Compound; Symmetry; Case; Method; Remark; Result; measured
rhombohedral LuAuSTe; R3̄m; -; vdW-DF-C09; -; mean atomic volume 25.3 Å³/atom; -
hexagonal Hf₂NS; P6₃/mmc; -; revTPSS; -; formation energy per atom -1.63 eV/atom; -
LaScNi2Ga2; P-3m1; on the lattice of LaScNi2Sn2; SOGGA; doubtful: a control may not isolate what it is meant to, or may not be quite as described; density of states within about 0.2 eV of the Fermi energy 0.989 states/eV per atom; -
orthorhombic barium dihydride; -; -; LDA; -; mean atomic volume 17.1 Å³/atom; volume = 18.54 Å³/atom (diffraction)
orthorhombic VAg₂; Cmcm; -; MACE-MPA-0 (machine-learned potential); not the ground state; B_0 85 GPa; -
orthorhombic ZrGa₂; Cmcm; -; HSE06; -; mean atomic volume 18.3 Å³/atom; ZrGa2 (Cmmm): volume = 17.69 Å³/atom (diffraction)
tetragonal Ga₂SbTe₄; I4/m; -; r²SCAN; -; mean atomic volume 32.9 Å³/atom; -
elpasolite Cs₂NaLuBr₆; Fm3̄m; -; WC; doubtful: it includes the strain energy of another functional's geometry; formation energy per atom -2.10 eV/atom; -
Sb2S2Se; R-3m; at 1.5 GPa; HSE06+D3(BJ); -; mean atomic volume 23.1 Å³/atom; -
At2Cl; C2; -; HSE06+D3(BJ); -; computed direct band gap 1.671 eV; -
tetragonal LaPt₂Sn₂; I4/mmm; -; MS-PBEl; -; density of states within about 0.2 eV of the Fermi energy 0.410 states/eV per atom; -
triclinic trizinc divanadate; P1̄; -; r²SCAN; without LO-TO splitting; ω_max(Γ) 908 1/cm; -
rhombohedral Cd₅Be₃Se₄Te₄; R3m; -; HSE06; -; computed direct band gap 1.056 eV; -
tetragonal LaTaSi; P4/nmm; -; GGA-PBEsol; -; B_0 79 GPa; -
monoclinic CdAu₂F₈; C2/m; -; DSH; -; computed direct band gap 6.377 eV; -
tetragonal Nb₆VZn; I4/mmm; -; GGA-PBEsol; doubtful; "basal-plane ρ_e-ph at room temperature 52.92 μΩ·cm; c-axis ρ_e-ph at room temperature 104.1 μΩ·cm; electron-phonon coupling parameter 1.363; electron MFP at room temperature 1.410 nm"; -
monoclinic ordered In₀.₂₅Ga₀.₇₅SbSe; Cm; -; HSE06+D3(BJ); -; B_0 28 GPa; -
cubic CaLaAgGa; F4̄3m; on the lattice of CaLaCuGa; HSEsol; -; "density of states within about 0.2 eV of the Fermi energy 0.520 states/eV per atom; Fermi velocity averaged over the Fermi surface 5.180 10⁵ m/s"; -
trigonal ordered Mg₀.₅Hg₀.₅Te; P3m1; -; MN15-L; -; electron band mass 0.06 mₑ; -
rhombohedral CdIn₄P₄Se; R3m; -; r²SCAN+D3(BJ); -; formation energy per atom -0.43 eV/atom; -
tetragonal ordered Sn₀.₁₂₅Si₀.₈₇₅; I4̄2m; -2% biaxial strain in the (001) plane; HSE03; -; computed direct band gap 1.083 eV; -
monoclinic SnSi₅; C2/m; -; MACE-MPA-0 (machine-learned potential); -; "polycrystalline shear modulus in the Voigt-Reuss-Hill approximation 37.80 GPa; E_VRH 98.25 GPa; isotropic Poisson ratio (VRH) 0.299; empirical Vickers hardness estimate 5.708 GPa; polycrystalline P-wave velocity 6.450 km/s; speed of sound (shear waves, polycrystal) 3.451 km/s"; -
tetragonal manganese aluminum; P4/mmm; at 15 GPa; HSE06; doubtful: the cells may differ in a second way, such as a distortion that only some of them made, so their differences needn't come from the stated change; density of states within about 0.2 eV of the Fermi energy 0.313 states/eV per atom; -
tetragonal Cs₂KMoBr₄F₂; I4/mmm; -; HSEsol; -; mean atomic volume 30.4 Å³/atom; -